Simulation summary

[r²SCANh] HgZn3S4 (Cm): calculated band gap = 2.2 eV
[DFT-HSE06] SnO2 (P42/nmc): volume = 11 Å³ per atom [measured: SnO2 (P42/mnm): volume = 11.92 Å³/atom (diffraction)]
[DFT-HSE06] Pt₃Si₂ (R3̄m): lowest optical phonon at the zone centre (negative if imaginary) = -110.5 cm⁻¹
[DFT-r2SCAN] CuAl6 (C2/m): density of states within about 0.2 eV of the Fermi level = 0.353 states/eV per atom
[DFT-r2SCAN] CaCuPN (P4/nmm): calculated band gap = 0.0 eV
[DFT-HSE06] Au3TaTe4 (P-43m), on the lattice of Ag3TaTe4: calculated smallest direct gap = 2.020 eV
[PET-MAD-S 1.6+D3(BJ) (machine-learned potential)] La2SeF2Cl2 (R-3m): lowest optical phonon at the zone centre (negative if imaginary) = 52.89 cm⁻¹
[DFT (LDA)] Na₂PH (I4mm) (remark: doubtful): mean electron effective mass = 0.46 electron masses